Q: What does PET-OMAD-S (machine-learned potential) give for CsCuCl<sub>2</sub> (space group Cmcm)?
A: The V/N is 25.6 Å³ per atom.

Task: estimate the DFT (PBE) result for Sr<sub>2</sub>HfPbO<sub>6</sub> (space group Pmm2).
Answer: directionally averaged hole effective mass (harmonic mean) 1.397 m_e

Task: estimate the SevenNet-0 (machine-learned potential) result for YScAl<sub>2</sub>N<sub>4</sub> (space group P2/m).
Answer: B<sub>0</sub> 227 GPa

Task: estimate the RPBE result for NiAs-type PtBi (space group P6<sub>3</sub>/mmc).
Answer: DOS within ~0.2 eV of E<sub>F</sub> 0.511 states/eV per atom and Fermi velocity averaged over the Fermi surface 8.355 10⁵ m/s

Task: estimate the SevenNet-0 (machine-learned potential) result for CaYSbS (space group P4/mmm).
Answer: elastic tensor component C<sub>44</sub> 18.18 GPa

Task: estimate the DFT (PBE) result for Co<sub>3</sub>ZnF<sub>8</sub> (space group P2/m) (uniaxial strain ε = +1.5% along [010]).
Answer: V/N 12.1 Å³ per atom

Task: estimate the DFT (PBEsol) result for TiMoN<sub>2</sub> (space group P-6m2) (pressure: 6 GPa).
Answer: DOS within ~0.2 eV of E<sub>F</sub> 0.339 states/eV per atom and Fermi velocity averaged over the Fermi surface 2.074 10⁵ m/s

Q: What does HSE06@PBE give for Pb<sub>2</sub>SSe (space group R-3m)?
A: The calculated electronic band gap is 0.59 eV.
In experiments on PbS0.5Se0.5 (alloy, Fm-3m), the band gap is 0.33 eV (300 K).

Q: What does PBE+U give for Sr<sub>3</sub>Eu<sub>2</sub>Rh<sub>14</sub>B<sub>10</sub> (space group Fmmm)?
A: The V/N is 13.9 Å³ per atom.

Task: estimate the SCAN result for MnP-type CrAs (-2.4% biaxial strain parallel to (100)).
Answer: DOS within ~0.2 eV of E<sub>F</sub> 0.477 states/eV per atom, spin polarisation near the Fermi level 39.35 % and max. atomic spin moment m<sub>s</sub> 3.098 Bohr magnetons
As measured, unstrained CrAs (MnP type, Pnma) has an ordered moment of 1.67 μB (for Cr, double-helix order).

Q: What does MACE-MPA-0 (machine-learned potential) give for Sc<sub>2</sub>InGaS<sub>6</sub> (space group P-6m2)?
A: The B<sub>0</sub> is 77 GPa.

Task: estimate the PW91 result for TaNb<sub>3</sub>N<sub>4</sub> (space group P-6m2) (uniaxial strain ε = +0.75% along [0001]) (remark: doubtful).
Answer: DOS within ~0.2 eV of E<sub>F</sub> 0.086 states/eV per atom

Task: estimate the DFT (PBEsol) result for Li2PdO2 (space group Immm).
Answer: Debye temperature from elastic constants 470.6 K

Q: What does r2SCAN meta-GGA give for InGa<sub>2</sub>PSb<sub>2</sub> (space group I-4m2) (remark: doubtful: it includes the strain energy of another functional's geometry)?
A: The formation energy per atom is -0.22 eV/atom.

Q: What does r²SCAN+rVV10 give for CdHgPCl (space group Pmm2) (+2.4% biaxial strain in (010), no Poisson relaxation)?
A: The conduction-band effective mass is 0.21 m_e.

Q: What does DFT (PBE) give for SrHCl (space group P6<sub>3</sub>/mmc)?
A: The formation energy per atom is -1.55 eV/atom.